Calculated properties

TaNb2W3Al2 intermetallic in C2 by PBEsol → average volume per atom 16 Å^3/atom
C4H12Al2B12Cl12 in P21/c, at 2 GPa by r²SCAN+D4 → average volume per atom 13 Å^3/atom; vs experiment: C4H12Al2B12Cl12 (P21/c) at ambient pressure: volume 15.47 Å³/atom (100 K, diffraction)
YCoIn intermetallic in C2/m by PET-OMat-S (machine-learned potential) → average volume per atom 21 Å^3/atom
RuIrNi2Al4 intermetallic in Pmm2 by PBEsol → average volume per atom 13 Å^3/atom
Ni2O3 (dinickel trioxide) in Ia-3 by SevenNet-0 (machine-learned potential) → average volume per atom 10 Å^3/atom
La2ScTe in R-3m by r2SCAN → average volume per atom 34 Å^3/atom
Y3Ru2Pb in P4/mmm by LDA → average volume per atom 21 Å^3/atom
Zr3Fe2Rh intermetallic in P4/mmm by SevenNet-l3i5 (machine-learned potential) → average volume per atom 17 Å^3/atom
TiMn2S6 in C2/m, at 4 GPa by rev-vdW-DF2 → average volume per atom 17 Å^3/atom
calcium nickel fluoride CaNiF6 in R-3 by PBEsol+U → average volume per atom 12 Å^3/atom
ordered NbMo2.5W2.5 in P2/c, -0.5% equibiaxial strain in (001) by PBEsol → average volume per atom 16 Å^3/atom
scandium nitride Sc2N3 in P-3m1 by PBEsol → average volume per atom 11 Å^3/atom
Mg2BaSi2O7 in C2/c, -2% [100] uniaxial strain by PBEsol → average volume per atom 13 Å^3/atom; vs experiment: unstrained Mg2BaSi2O7 (C2/c): volume 13.19 Å³/atom (diffraction)
FeCoPd6 intermetallic in P4/mmm, -1.5% equibiaxial strain in (001) by EAM (force field) → average volume per atom 14 Å^3/atom
Ti3Cu4 intermetallic in I4/mmm, -1.2% equibiaxial strain in (001) by r2SCAN → average volume per atom 14 Å^3/atom; vs experiment: unstrained Ti3Cu4 (I4/mmm): volume 13.86 Å³/atom (diffraction)
Hf4CN in I-4m2 by MACE-MPA-0 (machine-learned potential) → average volume per atom 16 Å^3/atom
Co3Ga intermetallic in Cmcm, spin-unpolarized by HISS → average volume per atom 11 Å^3/atom
SrAuO2 in C2/m, -1% uniaxial strain along [010] by WC → average volume per atom 15 Å^3/atom
CoTa6C3S6 in C2/m by PBEsol → average volume per atom 14 Å^3/atom
NbMoAgAl5 intermetallic in Pmm2 by r²SCAN+SOC → average volume per atom 16 Å^3/atom
AlS in Pnnm by PET-OMat-S (machine-learned potential) → average volume per atom 24 Å^3/atom
In2Sc2BN5 in R3m, under 20 GPa pressure by PET-OMat-S (machine-learned potential) → average volume per atom 10 Å^3/atom
Ca4Pd3PtZn2 in C2 by AM05 → average volume per atom 21 Å^3/atom
platinum germanide Pt3Ge in P63/mmc by r2SCAN → average volume per atom 15 Å^3/atom